crystal & space group & system & theory & remark & result & measured \\
\hline
In$_{4}$AsP$_{3}$ & P$\bar{4}$3m, #215 & neutral arsenic vacancy, 32-atom cell & LDA & - & calculated largest energy gap near the Fermi level 0.652 eV; calculated occupied-unoccupied gap 0.000 eV & - \\
WTaSi$_{4}$ & C2/m, #12 & niobium incorporated on the tungsten sublattice, 16.7% Nb & SCAN & - & DOS within ~0.4 eV of E$_{F}$ 0.240 states/eV per atom & - \\
In$_{3}$NP$_{2}$(11$\bar{2}$0) surface & P3m1, #156 & 7.9 Å film & r2SCAN+D4 & - & surface energy per unit area 0.7 J/m2 & - \\
rock salt InAs(001) surface & Fm$\bar{3}$m, #225 & 8.5 Å film & PET-MAD-S 1.6 (machine-learned potential) & - & surface energy per unit area 0.4 J/m2 & InAs (F-43m): surface energy 0.43 J/m² (single crystal, (110) face, indentation) \\
HfThSi2O8 & I-4m2 & (100) surface, 10.3 Å film & HSE & - & electron affinity χ 2.3 eV & - \\
2H-Si & - & neutral lattice vacancy, 48-atom cell & GGA-PBEsol & - & calculated occupied-unoccupied gap 0.000 eV & - \\
ZrTi3O8 & Cmmm & neutral Zr-on-Ti antisite (site 2 of 2), 24-atom cell & GGA-PBEsol & - & mean outward NN displacement Δr around the defect 0.095 Å; maximum host-atom displacement 0.126 Å & - \\
Be2AlGa3O8 & Pm & - & MACE-MPA-0 (machine-learned potential) & - & shear sound speed (polycrystalline) 3.739 km s⁻¹; Θ$_{D}$ (elastic) 554.8 K & - \\
2H-CdI$_{2}$ & - & ultrathin sheet, 2 layers & LDA & - & effective mass of electrons 0.45 m₀ & - \\
SnAl$_{2}$Cd$_{3}$O$_{8}$ & Cm, #8 & neutral cadmium vacancy (site 2 of 3), 28-atom cell & PBEsol+D3(BJ) & - & total spin moment m$_{s}$ of the cell 1.999 μB; maximum atom-resolved spin moment 0.238 μB & - \\
FeB-type HfSi & Pnma & (001) surface, 15.6 Å film & PW91 & - & E$_{vac}$ − E$_{F}$ 4.1 eV & - \\
SrPbTiSnO6 & R3m & - & GW (G0W0@PBEsol) & - & calculated E$_{gap}$ 4.0 eV & - \\
MoTiP$_{2}$ & Imm2, #44 & sulfur incorporated on the phosphorus sublattice (next to 4 Mo and 2 Ti), 1 in 18 & r²SCAN & - & DOS within ~0.4 eV of E$_{F}$ 0.300 states/eV per atom & - \\
InScN$_{2}$(100) surface & C2/m, #12 & 20.4 Å film & PET-OMat-S (machine-learned potential) & - & surface energy per unit area 0.8 J/m2 & - \\
Ge$_{5}$STe$_{4}$ & Cm, #8 & - & GGA-PBE & - & hole eff. mass (directional harmonic avg.) 0.069 m₀ & - \\
In$_{6}$Se$_{5}$S & Cm, #8 & - & SevenNet-l3i5+D3(BJ) (machine-learned potential) & without LO-TO splitting & highest phonon wavenumber at q = 0 (without LO–TO splitting) 263 cm⁻¹ & - \\
Hg$_{2}$Cd$_{3}$Se$_{2}$Te$_{3}$ & R3m, #160 & - & r²SCAN & - & E$_{f}$ -0.4 eV per atom & - \\
SnGe$_{4}$Si(010) surface & Imm2, #44 & 8.2 Å film, hydrogen-capped & HSE & - & calculated E$_{gap}$ 1.5 eV & - \\
Ga$_{4}$TeSe$_{2}$S & P2/m, #10 & ultrathin sheet, 1 layer & PBE+D4 & doubtful: it includes the strain energy of another functional's geometry & E$_{f}$ -0.5 eV per atom & - \\
AlGaInP$_{3}$ & P3m1, #156 & neutral phosphorus vacancy (next to 3 Al and 1 Ga), 24-atom cell, from the pure elements & PET-OMat-S (machine-learned potential) & - & defect formation energy 3.6 eV & - \\
AlMnBi$_{2}$O$_{6}$ & R3, #146 & - & HSEsol & - & net magnetic moment μ 0.4 Bohr magnetons per atom & - \\
AlOCl & Pmmn & sheet, 1 layer & HSE06@PBE & - & calculated E$_{g}$^dir 7.532 eV & - \\
trigonal Cs$_{3}$Sb$_{2}$Br$_{9}$ & - & magnesium incorporated on the antimony sublattice, 25% Mg & revPBE+D3(BJ) & - & calculated largest energy gap near the Fermi level 2.260 eV; calculated occupied-unoccupied gap 0.000 eV & undoped Cs3Sb2Br9 (layered vacancy-ordered perovskite, P-3m1): optical gap 2.5 eV (powder, UV-vis reflectance) \\
AlBN$_{2}$(11$\bar{2}$0) surface & P3m1, #156 & 4.3 Å film & HSE & - & calculated E$_{g}$^dir 3.141 eV & - \\